Task: estimate the MEAM (force field) result for Co3Al4 in C2/m, #12 (remark: doubtful: it relaxed to a cell whose proportions differ from the given one's by over 8%; without LO-TO splitting).
Answer: ω_max(Γ) 414 cm-1

Task: estimate the r²SCAN result for Ta2O5 in Cmmm (-0.8% uniaxial strain along [100]).
Answer: a-axis lattice constant 3.815 Å, unit cell dimension b 13.11 Å, c-axis lattice parameter 3.866 Å, density 7.589 g/cm^3, average nearest-neighbor distance ⟨dNN⟩ 1.934 Å and shortest O–neighbor distance in the first coordination shell 1.903 Å
Experimentally, unstrained Ta2O5 (phase not stated) has a density of 8.02 g/cm³.

Q: What does SevenNet-l3i5+D3(BJ) (machine-learned potential) give for wurtzite cadmium sulphide?
A: The average volume per atom is 25 Å³/atom.
When it is measured, the volume is 25.12 Å³/atom (diffraction).

Q: What does PBE give for δ-molybdenum mononitride in P6_3mc, #186 (-1% biaxial strain parallel to (0001))?
A: The near-Fermi-level density of states (DOS, window half-width ≈ 0.4 eV) is 0.417 states/eV per atom, the strain energy is 3.825 meV atom⁻¹ and the average of the two in-plane principal stresses (tension taken as positive) is -6.123 GPa.

Task: estimate the BLYP result for C54 TiSi2 in Fddd (+2% biaxial strain in the (001) plane).
Answer: average volume per atom 16 Å³/atom
In the lab, unstrained TiSi2 (Fddd) shows a volume of 14.14 Å³/atom (diffraction).

Q: What does PBE+U give for Na2VF6 in P4_2/mnm, #136?
A: The a-axis lattice constant is 5.044 Å and the c-axis lattice parameter is 10.06 Å.

Q: What does SevenNet-0 (machine-learned potential) give for Hf5Se6Te4 in P3m1 (remark: doubtful: it includes the strain energy of another functional's geometry)?
A: The enthalpy of formation is -1.1 eV atom⁻¹.

Task: estimate the PBEsol result for TiCoAgAl in P4mm.
Answer: B0 145 GPa

Task: estimate the PBEsol result for CoNi2Cu in P2/m, #10.
Answer: near-Fermi-level density of states (DOS, window half-width ≈ 0.2 eV) 1.313 states/eV per atom, mean Fermi speed 2.371 10⁵ m/s, spin polarisation near the Fermi level -72.27 % and highest spin magnetic moment among all atomic sites 1.633 μB

Task: estimate the rev-vdW-DF2 result for SrCu2Sb2 in P4/nmm, #129 (+1% biaxial strain parallel to (001)).
Answer: computed bandgap 0.0 eV
Measurements on unstrained SrCu2Sb2 (P4/nmm) find a band gap of 0 eV (a metal, no gap).

Q: What does PBE+D3(BJ) give for SnSSe in P2/m, #10 (ε_[001] = +2%, uniaxial) (remark: doubtful)?
A: The low-frequency dielectric constant is 19.

Q: What does r2SCAN+D3(BJ) give for TaNbSe2Te2 in P3m1?
A: The density is 7.688 g/cm^3, the average nearest-neighbor distance ⟨dNN⟩ is 2.661 Å, the a-axis lattice constant is 3.571 Å, the c-axis lattice parameter is 13.44 Å and the mean bond length between the Nb site and its 6 nearest neighbours is 2.697 Å.

Task: estimate the r2SCAN+rVV10 result for MoFe2Al in Fm-3m, #225.
Answer: enthalpy of formation 0.0 eV atom⁻¹

Q: What does rev-vdW-DF2 give for titanium disulfide (TiS2) in P-3m1, #164?
A: The near-Fermi-level density of states (DOS, window half-width ≈ 0.2 eV) is 0.181 states/eV per atom and the mean Fermi speed is 3.367 10⁵ m/s.

Q: What does BLYP give for rock salt sodium fluoride in Fm-3m, #225?
A: The average volume per atom is 13 Å³/atom.
In the lab, it shows a volume of 12.49 Å³/atom (341 K, diffraction).

Task: estimate the PBEsol result for TaV3N4 in R-3m, #166 (at 1.5 gigapascals).
Answer: average volume per atom 9 Å³/atom

Q: What does PBE+U give for wakefieldite (yttrium orthovanadate)?
A: The average volume per atom is 14 Å³/atom.
Measurements on YVO4 (I41/amd) find a volume of 13.28 Å³/atom (diffraction).

Task: estimate the PBE+D3(BJ) result for TiSTe in R3m, #160 (at 2 gigapascals).
Answer: average volume per atom 21 Å³/atom

Task: estimate the PBEsol+U result for zinc chromite (ZnCr2O4) in I4_1/amd, #141.
Answer: highest spin magnetic moment among all atomic sites 2.772 μB

Q: What does HSE03 give for a freestanding sheet of chromium germanium telluride (CrGeTe3)?
A: The highest spin magnetic moment among all atomic sites is 3.374 μB.

Q: What does PBEsol+D3(BJ) give for Na2LiF3 in P-3m1, #164 (ε_biax = +2% in the (0001) plane, all other strains zero)?
A: The strain energy is 3.771 meV atom⁻¹ and the average of the two in-plane principal stresses (tension taken as positive) is 2.656 GPa.

Q: What does PBE give for LiNbS3 in R3c, #161?
A: The average volume per atom is 20 Å³/atom.

Q: What does MACE-MPA-0+D3(BJ) (machine-learned potential) give for monoclinic Ba2BiTaO6?
A: The enthalpy of formation is -2.8 eV atom⁻¹.

Task: estimate the PET-MAD-S 1.6 (machine-learned potential) result for Na2NiO2 in Immm, #71 (ε_[100] = +3%, uniaxial).
Answer: frequency of the lowest Γ-point optical mode (negative values denote imaginary frequencies) 148.2 cm-1